DFT results

Compound; Space group; Case; measured; Method; Remark; ε(0)
cadmium cyanamide; R-3m; -; -; LDA; -; 11.4
CsHgInCl6; P312; -; -; PBEsol; -; 8.2
LiNbRhGa; F-43m; -; -; PBEsol; doubtful; 38.5
Sr2ZnO2ClBr; I4mm; -; -; r²SCAN+D3(BJ)-ATM; -; 10.5
wurtzite-derived zinc silicon nitride; -; +1% biaxial strain in the (001) plane; -; PBEsol; -; 10.0
Li2InGaO4; I-4; -; -; PBEsol; -; 7.8
CdZn4STe4; I-4; on the lattice of MgZn4STe4; -; PBEsol; doubtful; 11.6
K2MgSiS4; I-42m; -; -; r²SCAN+D3(BJ)-ATM; -; 6.9
HfSi5C6; R3; -; -; PBEsol; -; 14.3
TeSe2; P41212; -; -; r²SCAN; doubtful; 43.2
AgGaSnO4; I-4; on the lattice of AgScSnO4; -; PBEsol; doubtful; 10.8
magnesium pyrovanadate; P-1; -2% biaxial strain in the (010) plane; unstrained Mg2V2O7 (P-1): static permittivity 10.5 (polycrystal, microwave dielectric measurement); PBEsol; -; 12.1
Zn5SSe4; R3m; -1.2% biaxial strain in the (11-20) plane; -; PBEsol; doubtful; 9.9
NaHgBiBr3Cl3; P1; -; -; r²SCAN; -; 9.7
RbSnGaF6; P1; -; -; PBEsol; -; 16.4
RbScTe2; R-3m; -; -; PBEsol; doubtful; 16.3
FrCsBr2Cl2; P-1; -; -; PBEsol; -; 8.7
Zn3CdSSe2Te; P1; -; -; PBEsol; doubtful; 10.9
macedonite (lead titanium oxide); -; -; static permittivity 203 (eps33, constant stress, poled); r²SCAN; doubtful: two programs disagree under PBEsol; 39.9
LaCdAsO; P4/nmm; -; -; PBEsol; doubtful; 27.9
Cs2CaCd2Se4; C2/m; -; -; r²SCAN; -; 10.5
Cs2NaAlF6; Fm-3m; -; -; PBEsol; -; 7.5
Cs2Zn2SnTe4; C2/m; -; -; r²SCAN; doubtful; 23.5
potassium aluminate; P63/mmc; -; -; r²SCAN; -; 9.1